Formula	Space group	Method	Volume [Å³/atom]	lab value
marcasite-type iron diselenide	-	BLYP	17.9	volume = 16.61 Å³/atom (diffraction)
CdCl2-type NiI2	R-3m	vdW-DF3-opt2	27.8	-
Y211 (BaY<sub>2</sub>CuO<sub>5</sub>)	Pnma, orthorhombic	BLYP	14.6	volume = 13.64 Å³/atom (293 K, diffraction)
berthierite (FeSb<sub>2</sub>S<sub>4</sub>)	Pnma, orthorhombic	HSE06	23.0	volume = 21.65 Å³/atom (diffraction)
B2 ruthenium aluminide	Pm-3m, cubic	rev-vdW-DF2	13.4	volume = 13.39 Å³/atom (diffraction)
Cs<sub>2</sub>PdSe<sub>8</sub>	I4<sub>1</sub>/acd, tetragonal	PBEsol	32.4	-
GdCd<sub>4</sub>O(BO<sub>3</sub>)<sub>3</sub>	Cm, monoclinic	BEEF-vdW	12.6	volume = 12.04 Å³/atom (293 K, diffraction)
CsBiGeS<sub>4</sub>	P2<sub>1</sub>/c, monoclinic	rVV10	29.0	volume = 28.72 Å³/atom (153 K, diffraction)
NH6AsO4	I-42d	HSEsol	9.3	volume = 9.53 Å³/atom (diffraction)
K3Ta2AsS11	Cc	revTPSS	25.7	volume = 24.22 Å³/atom (100 K, diffraction)
BaFeSi<sub>4</sub>O<sub>10</sub>	P4/ncc, tetragonal	vdW-DF2	15.1	volume = 14.19 Å³/atom (diffraction)
Sn<sub>4</sub>As<sub>3</sub>	R-3m, rhombohedral	revPBE	26.8	volume = 24.76 Å³/atom (diffraction)